DFT results

Calculations on cubic PbTiO3 (Pmmm initial structure) with PBEsol yield an average volume per atom of 12.0 A^3/atom. Experimentally, PbTiO3 (P4mm) has a volume of 12.62 Å³/atom (298 K, diffraction).

With MACE-MPA-0 (machine-learned potential), we obtain for AuInSe2 in P3m1, trigonal a heat of formation of -0.28 eV/atom.

With PBEsol, we obtain for SrY2CoO5 in Immm (spins ferromagnetic) an a of 3.624 Å, a length of lattice vector b of 5.627 Å, a c of 11.29 Å, a crystal density of 5.831 g/cm3 and an average distance from each atom to its closest neighbor of 2.168 Å.

With r2SCAN, we obtain for Sr2HfSnO6 in I4/m (on the lattice of Sr2RuSnO6) a calculated band-gap energy of 5.55 eV.

Calculations on In2AlAsSb2 in Pm, monoclinic ((010) plane strained biaxially by +0.5%) with PBE yield a distance from aluminum to the furthest atom in its first coordination sphere of 2.736 Å and a strain component in the direction normal to (010) of -0.307 %.

With r2SCAN, we obtain for B1 RbCl (under 1.5 GPa) (remark: without LO-TO splitting) a top zone-centre optical mode of 140 1/cm. Measurements on RbCl (Fm-3m) find a highest zone-centre phonon of 118 cm⁻¹ (film, far-infrared transmission).

With PBE, we obtain for Ag3Cu3Sn2 in Pm, monoclinic ((001) plane strained biaxially by +1%) an average volume per atom of 17.2 A^3/atom.

With vdW-DF-cx, we obtain for tetragonal BaO2 in I4/mmm (+1% biaxial strain in the (110) plane) a strain energy of 1.653 meV per atom and an average in-plane stress (tensile positive) of 1.517 GPa.

Calculations on Hf2SnGeO8 in Immm, orthorhombic ((100) plane strained biaxially by +0.5%) with PBEsol yield an average volume per atom of 11.7 A^3/atom.

With PBEsol, we obtain for RhIrO4 in Cmmm, orthorhombic (under 4 GPa) a lowest zone-centre optic mode frequency (negative when imaginary) of 148.8 1/cm.

With PBEsol, we obtain for Mg2CdZnO4 in P4/mmm, tetragonal a bulk modulus of 160 GPa.

Calculations on Sc2PCl3 in P4/mmm, tetragonal (under uniaxial strain of +1.5% in the [110] direction) with PET-MAD-S 1.6 (machine-learned potential) yield an average volume per atom of 23.1 A^3/atom.

Calculations on AlB3N2Sb2 in Pmm2, orthorhombic with optB88-vdW yield an average volume per atom of 15.6 A^3/atom.

Calculations on ordered Ga0.5Al0.5N in P3m1, trigonal ((0001) plane strained biaxially by +0.75%) with GW (G₀W₀@PBE) yield a calculated smallest direct gap of 3.796 eV.

With revPBE, we obtain for rhombohedral KNbO3 (remark: without LO-TO splitting) a top zone-centre optical mode of 591 1/cm. In the lab, it shows a highest zone-centre phonon of 600 cm⁻¹ (A1(TO) frequency).

Calculations on TiVC2 in Imma, orthorhombic with r2SCAN yield a density of states N(E) averaged over approximately EF ± 0.4 eV of 0.406 states/eV per atom.